Simulation summary

DFT (r2SCAN) predicts that Sn₂Sr₃Zn₂ (Immm, orthorhombic) ((001) biaxial strain, ε = -3%) has a computed energy band gap of 0.00 eV. SCAN predicts that Fe₃Ta₂Zr (P4/mmm, tetragonal) (remark: doubtful: it includes the strain energy of another functional's geometry) has a ΔHf of -0.15 eV/atom. hybrid DFT (HSE06) gives AlCu₂GaO₄ (R3̄m, rhombohedral) a computed energy band gap of 2.86 eV. In the lab, CuAl0.5Ga0.5O2 (alloy, R-3m) shows a band gap of 2.84 eV (optical absorption). DFT (PBEsol) gives Mn3Ga (Pmm2) (at 4 GPa) (remark: doubtful) a computed energy band gap of 0.00 eV. Experimentally, Mn3Ga (tetragonal DO22, I4/mmm) at ambient pressure has a band gap of 0 eV (a metal, no gap). PET-MAD-S 1.6 (machine-learned potential) predicts that Pb (Im-3m) (-0.5% uniaxial strain along [001]) has a volume of 31.3 Å^3/atom. When unstrained Pb (Fm-3m) is measured, the volume is 30.32 Å³/atom (diffraction). DFT (r2SCAN) gives CdMn₃Se₂Te₂ (R3m, rhombohedral) (external pressure of 2 GPa) (remark: not the ground state) an a of 4.324 Å, a cell parameter along the c axis of 42.33 Å, a volumetric mass density of 5.017 g/cm^3 and a mean nearest-neighbour distance of 2.600 Å. HSE12 predicts that CsGd₄Rb₃Se₈ (R3̄m, rhombohedral) has a volume of 32.0 Å^3/atom. SevenNet-0 (machine-learned potential) predicts that GaPdPt₂Sc₄ (R3̄m, rhombohedral) (uniaxial strain ε = -1.5% along [0001]) has a strain energy per atom of 0.593 meV atom⁻¹ and a σ_uniaxial (tensile > 0) of -0.646 GPa. r2SCAN+D3(BJ) gives C₂₆H₁₈Se₂ (P1̄, triclinic) (external pressure of 2 GPa) a volume of 9.2 Å^3/atom. Measurements on C26H18Se2 (P-1) at ambient pressure find a volume of 11.06 Å³/atom (292 K, diffraction). DFT (r2SCAN) gives Ir5Ni2Ge4 (P3m1) a volumetric mass density of 14.24 g/cm^3, a mean nearest-neighbour distance of 2.479 Å, an a of 4.041 Å, a cell parameter along the c axis of 11.28 Å and a mean first-shell distance ⟨R⟩ for the Ir site of 2.762 Å. hybrid DFT (HSE06) gives BInNa₂O₄ (I4̄, tetragonal) a computed min. direct gap of 4.440 eV and a directionally averaged hole effective mass (harmonic mean) of 2.836 m0. r2SCAN+SOC gives CsLuTe2 (P63/mmc) a directionally averaged hole effective mass (harmonic mean) of 0.364 m0. DFT (r2SCAN) gives BCo (Pnma, orthorhombic) a DOS within ~0.2 eV of EF of 0.191 states/eV per atom. DFT (LDA) predicts that As₂CrSe₆ (R3, rhombohedral) ((0001) biaxial strain, ε = +0.8%) (remark: doubtful: the run may have ended in a false, metastable or unconverged electronic or spin state) has a magnetic moment per atom of 0.00 μB/atom. DFT (r2SCAN) predicts that CrIrPd₆ (P4/mmm, tetragonal) (remark: doubtful) has a magnetic moment per atom of 0.16 μB/atom. BEEF-vdW gives Hf₃S₅Se₅Ti₂ (Cm, monoclinic) ((010) biaxial strain, ε = -1%) a volume of 24.2 Å^3/atom. hybrid DFT (HSE06) predicts that AgCsPdSe₂ (Imm2, orthorhombic) has a computed min. direct gap of 1.061 eV and a directionally averaged hole effective mass (harmonic mean) of 0.643 m0. DFT (LDA) gives HfTa₃Zr₄ (Cmmm, orthorhombic) a DOS within ~0.2 eV of EF of 1.535 states/eV per atom. DFT (r2SCAN) predicts that epsilon-Ag3Sn (Pmmn) (-2% biaxial strain in the (100) plane) has an a of 4.936 Å, a b lattice parameter of 5.923 Å, a cell parameter along the c axis of 5.068 Å, a volumetric mass density of 9.914 g/cm^3, a mean nearest-neighbour distance of 2.901 Å and a distance from tin to the closest atom in its first coordination shell of 2.911 Å. Experiment gives Ag3Sn (Pmmn) a = 4.78, b = 5.968, c = 5.184 Å (diffraction, on the paper's own axes). Experiment gives unstrained Ag3Sn (Cu3Ti type (oP8), Pmmn) a density of 9.93 g/cm³. DFT (LDA) predicts that Pd₂Si₂U (I4/mmm, tetragonal) ((001) biaxial strain, ε = +3.6%) has a DOS within ~0.4 eV of EF of 1.611 states/eV per atom, a strain energy per atom of 24.25 meV atom⁻¹ and a half-trace of the in-plane stress tensor (compression negative) of 5.910 GPa. DFT (r2SCAN) predicts that MoCo5 (Cmmm) has a magnetic moment per atom of 1.00 μB/atom. GW (G0W0 from r2SCAN) predicts that BaGeNa₂SSe₃ (P1, triclinic) has a computed min. direct gap of 3.481 eV. AM05 predicts that Re₃V₄ (R3̄m, rhombohedral) (remark: doubtful: it includes the strain energy of another functional's geometry) has a ΔHf of -0.35 eV/atom. r2SCAN+rVV10 gives Nb2Cr3Mo (R-3m) a volume of 14.5 Å^3/atom. HSE06+BSE predicts that ordered Hf₀.₅Zr₀.₅O₂ (Cmmm, orthorhombic) (+2.25% shear, axes [100] and [001]) has a binding energy E_bind of the lowest momentum-direct exciton of 0.447 eV and a refractive index at 589 nm including excitonic effects of 2.214. DFT (r2SCAN) predicts that CoCu₃ (Pmmn, orthorhombic) (remark: not the ground state; doubtful: the cell isn't fully relaxed) has a volume of 11.4 Å^3/atom. SevenNet-0 (machine-learned potential) gives VFe6Ir (P4/mmm) a volume of 12.1 Å^3/atom. DFT (PBEsol) predicts that Fe₅Ni₆Pd (Immm, orthorhombic) has a volume of 11.1 Å^3/atom. revTPSS gives MgO₂Sn (Pmn2₁, orthorhombic) (cell parameters taken from CdSnO₂) a computed energy band gap of 2.07 eV. DFT (PBEsol) predicts that SbSc₂Sn (Cmcm, orthorhombic) has a volume of 23.8 Å^3/atom. BEEF-vdW predicts that Cr₂Ru₃Sn (P4/mmm, tetragonal) has a magnetic moment per atom of 0.57 μB/atom. rMS-RPBEl gives As₂Nb₂P (Cm, monoclinic) (cell parameters taken from Mo₂As₂P) a DOS within ~0.2 eV of EF of 0.589 states/eV per atom.